We ran DFT (r2SCAN) on Co5Al4 [I4/mmm] (ε_biax = -4.5% in the (001) plane, all other strains zero) and found that its magnetic moment per atom is 0.42 μB/atom.

When Pd5Mn [Cmmm] is calculated with SOGGA, the magnetic moment per atom is 0.84 μB/atom.

When Fe6In2N [P4/mmm] is calculated with HSEsol (remark: doubtful: the cells may be in different spin or electronic states, so their differences needn't come from the stated change), the magnetic moment per atom is 1.74 μB/atom.

We ran DFT-PBEsol on SmAsSe [P4/nmm] (biaxially strained by -3.6% in the (001) plane) and found that its magnetic moment per atom is 1.70 μB/atom.

When URhAl [P-62m] is calculated with N12, the magnetic moment per atom is 0.66 μB/atom. Experimentally, it has a saturation moment per atom of 0.35 μB (single crystal, 2 K, SQUID magnetometry).

When Tl2MnSnTe4 [I-42m] (ε_biax = +2% in the (001) plane, all other strains zero) is calculated with DFT-PBEsol, the magnetic moment per atom is 0.00 μB/atom.

When Co3GaAl2In [C2/m] (biaxially strained by -4.5% in the (001) plane) is calculated with DFT (r2SCAN), the magnetic moment per atom is 0.16 μB/atom.

When PrMgPO [R-3m] is calculated with DFT-PBEsol, the magnetic moment per atom is 0.50 μB/atom.

When RuCoNiCu2Al5 [Amm2] (-1.2% strain applied along the [001] axis) is calculated with DFT-PBEsol, the magnetic moment per atom is 0.01 μB/atom.

When UWB4 [Cmmm] is calculated with DFT (r2SCAN), the magnetic moment per atom is 0.31 μB/atom.

When CrP2Se6 [R3] (ε_biax = +3% in the (0001) plane, all other strains zero) is calculated with hybrid DFT (HSE06), the magnetic moment per atom is 0.22 μB/atom.

We ran MS-B86bl on Hf4MnCu [P4/mmm] and found that its magnetic moment per atom is 0.00 μB/atom.

We ran DFT (LDA) on CoPt [P4/nmm] and found that its magnetic moment per atom is 1.00 μB/atom. Experiment gives CoPt (P4/mmm) a net moment of 1.2 μB/atom.

We ran DFT (LDA) on Ca2RuO4 [Cmce] (under 8 GPa) and found that its magnetic moment per atom is 0.11 μB/atom.

When Y5CoAu4 [P4/mmm] is calculated with DFT-PBEsol, the magnetic moment per atom is 0.07 μB/atom.

When ErAlH6 [R-3m] is calculated with HSEsol, the magnetic moment per atom is 0.38 μB/atom.

When MnCoAl2 [P4/mmm] is calculated with DFT (r2SCAN), the magnetic moment per atom is 0.87 μB/atom.

We ran hybrid DFT (HSE06) on AgNiI4 [C2] and found that its magnetic moment per atom is 0.00 μB/atom.

When Fe5Pt4Mn [Pmmm] is calculated with DFT (r2SCAN), the magnetic moment per atom is 2.03 μB/atom.

We ran WC on ZrTaCrC [P-6m2] and found that its magnetic moment per atom is 0.18 μB/atom.

We ran DFT (r2SCAN) on TiVO4 [I41md] (+1% strain applied along the [100] axis) and found that its magnetic moment per atom is 0.17 μB/atom.

We ran PBEsol+SOC on UIr3B2 [P6/mmm] (+1% strain applied along the [0001] axis) and found that its magnetic moment per atom is 0.26 μB/atom.

When Fe5Co4Ni [P4/m] (+1.5% [100]/[001] shear strain) is calculated with DFT-PBEsol, the magnetic moment per atom is 2.11 μB/atom. In experiments on unstrained Fe5Co4Ni (alloy, Im-3m), the saturation moment per atom is 2.126 μB (300 K, VSM saturation at room temperature).

When Fe2Co2Al3Si [P4/mmm] (-1% uniaxial strain along [001]) is calculated with DFT-PBEsol, the magnetic moment per atom is 0.11 μB/atom.

We ran DFT (LDA) on MnFePtNi [Pmmm] (under 3 GPa) and found that its magnetic moment per atom is 0.00 μB/atom.

When TiNbCo4 [R3m] is calculated with DFT (r2SCAN) (remark: doubtful), the magnetic moment per atom is 0.88 μB/atom.

When V2Ni12Si7 [P-3] (constrained to the Hf2Ni12Si7 lattice) is calculated with DFT-PBEsol, the magnetic moment per atom is 0.22 μB/atom.

When La4Ni3PtO10 [P-1] (biaxially strained by -3% in the (001) plane) is calculated with hybrid DFT (HSE06), the magnetic moment per atom is 0.22 μB/atom.

When ZnCuAl4O8 [F-43m] is calculated with mBEEF, the magnetic moment per atom is 0.07 μB/atom.

We ran DFT (r2SCAN) on Ni5Si [Pmmn] (FM) (remark: doubtful) and found that its magnetic moment per atom is 0.26 μB/atom.

We ran DFT-PBEsol on Cs2LiCrH6 [P-3m1] (ferromagnetic (10-11) planes stacked antiferromagnetically) and found that its magnetic moment per atom is 0.00 μB/atom.

We ran DFT (r2SCAN) on Mn4FePd3 [Pmmm] and found that its magnetic moment per atom is 2.42 μB/atom.